Calculated properties

Q: What does AM05 give for MnNiSb (I4̄m2) (remark: not the ground state)?
A: The density of states within about 0.4 eV of the Fermi level is 0.580 states/eV per atom and the largest spin moment on one atom is 3.724 μB.
As measured, MnNiSb (F-43m) has an ordered moment of 3.85 μB (for Mn, XMCD sum rules).

Task: estimate the PBEsol result for Ta₆C₅ (C2/m) (in the Mo₆C₅ lattice).
Answer: density of states within about 0.4 eV of the Fermi level 0.290 states/eV per atom

Task: estimate the LDA result for HfVSSe₃ (P3m1) (AFM, alternating (101̄0) planes).
Answer: density of states within about 0.4 eV of the Fermi level 0.522 states/eV per atom and largest spin moment on one atom 0.005 μB

Task: estimate the LAK result for Ni₃RuSi₈ (Cmmm).
Answer: density of states within about 0.4 eV of the Fermi level 0.199 states/eV per atom

Task: estimate the PBE result for cementite-type Ni₃C.
Answer: density of states within about 0.4 eV of the Fermi level 0.593 states/eV per atom

Q: What does r²SCAN+rVV10 give for Fe₂Ba₃O₅Se (P4/mmm)?
A: The density of states within about 0.4 eV of the Fermi level is 0.196 states/eV per atom, the spin polarisation near the Fermi level is -52.24 % and the largest spin moment on one atom is 3.868 μB.

Q: What does GFN1-xTB (tight binding) give for TaZr₂TiSe₈ (C2/m) (ε_biax = +0.75% in the (100) plane) (remark: doubtful: it relaxed to a cell whose proportions differ from the given one's by over 8%)?
A: The density of states within about 0.4 eV of the Fermi level is 0.746 states/eV per atom, the energy relative to the unstrained cell is 0.868 meV/atom and the mean in-plane stress, positive in tension is 0.747 GPa.

Q: What does LDA give for VMo₃S₇Se (P3m1) (-1.5% (0001) biaxial strain, out-of-plane dimension fixed)?
A: The density of states within about 0.4 eV of the Fermi level is 0.225 states/eV per atom and the largest spin moment on one atom is 0.001 μB.

Task: estimate the LDA result for AlAgTl₄H₈ (Cmmm).
Answer: density of states within about 0.4 eV of the Fermi level 0.200 states/eV per atom

Q: What does PBE+D3(BJ) give for MoW₂NbS₈ (P6̄m2) (remark: doubtful)?
A: The density of states within about 0.4 eV of the Fermi level is 0.187 states/eV per atom.

Q: What does rVV10 give for FeTiTe₄ (P2/m)?
A: The density of states within about 0.4 eV of the Fermi level is 0.783 states/eV per atom and the largest spin moment on one atom is 1.646 μB.

Q: What does LDA give for Rh₂PdO₄ (Fd3̄m) (in the CuRh₂O₄ lattice) (remark: doubtful)?
A: The density of states within about 0.4 eV of the Fermi level is 0.800 states/eV per atom.

Task: estimate the PBE result for TaAlN2 (P-6).
Answer: density of states within about 0.4 eV of the Fermi level 0.208 states/eV per atom

Task: estimate the LDA+SOC result for B₄N₃As (Amm2) (in the B₄N₃P lattice).
Answer: density of states within about 0.4 eV of the Fermi level 0.065 states/eV per atom

Q: What does revPBE give for ordered TaW₀.₅Mo₀.₅Si₄ (Cmm2) (ε_biax = -2% in the (100) plane)?
A: The density of states within about 0.4 eV of the Fermi level is 0.227 states/eV per atom.

Task: estimate the LDA result for FeMgO₂ (Pmmm) (ε_biax = +0.5% in the (001) plane) (remark: doubtful).
Answer: density of states within about 0.4 eV of the Fermi level 0.698 states/eV per atom